Simulation summary

| crystal | symmetry | system | method | result | lab value |
|---|---|---|---|---|---|
| GaBr | Cmcm | - | rVV10 | volume 30.1 Å³ per atom | - |
| Mg5Y | P6/mmm | - | PBEsol | density of states within about 0.2 eV of the Fermi level 0.583 states/eV per atom; Drude plasma energy (mean over directions) 4.338 eV; Drude plasma energy (in the basal plane) 4.015 eV; Drude plasma energy (along c) 4.921 eV; resistivity times mean free path, ρλ (mean over directions) 14.92 10⁻¹⁶ Ω m²; resistivity times mean free path, ρλ (in the basal plane) 17.25 10⁻¹⁶ Ω m² | - |
| L12-ordered CrPt3 | - | biaxially strained by -1.5% in the (001) plane | LDA | net moment 0.65 μB per atom | unstrained Cr0.25Pt0.75 (Pm-3m): saturation moment per atom = 0.63 μB (spontaneous magnetization) |
| AsCdPSn | I212121 | - | HSE06 | volume 26.9 Å³ per atom | - |